Simulation summary

α-quartz silicon dioxide, (101̄0)-oriented surface, d_slab = 7.2 Å by HSE06@PBE → calculated minimum direct energy gap 3.902 eV; vs measured: bulk SiO2 (P42/mnm): optical gap = 8.75 eV (single crystal, 290 K, optical absorption threshold)
half-Heusler HfNiSi, (110)-oriented surface, d_slab = 8.1 Å by rev-vdW-DF2 (remark: doubtful: the gap is so narrow that the bands may be crossed or inverted) → calculated minimum direct energy gap 0.335 eV
ordered Zr₀.₅Ti₀.₅O₂ in Pmn2₁, (100)-oriented surface, d_slab = 3.9 Å by DFT-PBE → calculated minimum direct energy gap 4.155 eV; vs measured: bulk Zr0.5Ti0.5O2 (alloy, Pbcn): band gap = 3.65 eV (diffuse reflectance at room temperature)
Al₄P₂AsSb in R3m, (112̄0)-oriented surface, d_slab = 10.1 Å by revTPSS → calculated minimum direct energy gap 0.875 eV
LaLuO₃ (lanthanum lutetium oxide) in P3m1, (112̄0)-oriented surface, d_slab = 5.6 Å by PBE0@PBE → calculated minimum direct energy gap 5.172 eV; vs measured: LaLuO3 (Pnma): optical gap = 5.6 eV (at an unstated temperature, on a single crystal)
ZnSiN₂ (zinc silicon nitride) in P3m1, (112̄0)-oriented surface, d_slab = 4.6 Å by DFT (LDA) → calculated minimum direct energy gap 1.242 eV
orthorhombic germanium monoselenide, freestanding sheet, 3 monolayers by HSE06@PBE → calculated minimum direct energy gap 1.379 eV; vs measured: GeSe (Pnma): smallest direct gap = 1.52 eV (nanostructure, 4 layers, diffuse reflectance)
t-zirconium oxide, (100)-oriented surface, d_slab = 5.4 Å by HSE06@PBE → calculated minimum direct energy gap 4.388 eV; vs measured: ZrO2 (tetragonal, P42/nmc): smallest direct gap = 5.87 eV (film, nanostructure, 5 nm layers in Al2O3 nanolaminate, Al2O3 absorption subtracted, optical transmission and reflection)